antifluorite Mg2Ge in Fm-3m, on the r2SCAN structure by QSGW → computed energy gap 0.9 eV [observed: band gap 0.57 eV (optical indirect gap)]
CsTmZnTe3 in Cmcm by r2SCANh (remark: 4f levels left out) → computed energy gap 2.3 eV
tetragonal HgIn2Te4 in I-42m, no. 121, lattice parameters and atomic positions from r2SCAN+rVV10 by HSE06, changed by as much as spin-orbit coupling changes the semilocal one → computed energy gap 0.9 eV [observed: band gap 0.9 eV (defect stannite, single crystal, 300 K, direct, E perpendicular to c, electroreflectance)]
tetragonal Cs2PdSe8 in I41/acd, no. 142, lattice parameters and atomic positions from r2SCAN+rVV10 by PBEsol with its own U and V → computed energy gap 1.3 eV
orthorhombic Rb2AgVS4 in Fddd, no. 70, lattice parameters and atomic positions from r2SCAN+rVV10 by B3LYP → computed energy gap 2.7 eV
rock-salt samarium monosulfide in Fm-3m, no. 225, explicit 4f valence electrons by HSE → computed energy gap 0.0 eV [observed: band gap 0.2 eV (4f-5d transition, approximate)]
vacancy-ordered double perovskite rubidium hexabromotellurate, lattice parameters and atomic positions from r2SCAN+rVV10 by HSE → computed energy gap 2.4 eV [observed: optical gap 2.0 eV (300 K, diffuse reflectance)]
rock-salt strontium telluride in Fm-3m, no. 225, lattice parameters and atomic positions from r2SCAN+rVV10 by DD-r2SCANH with spin-orbit coupling → computed energy gap 2.7 eV [observed: smallest direct gap 3.6 eV (optical spectroscopy)]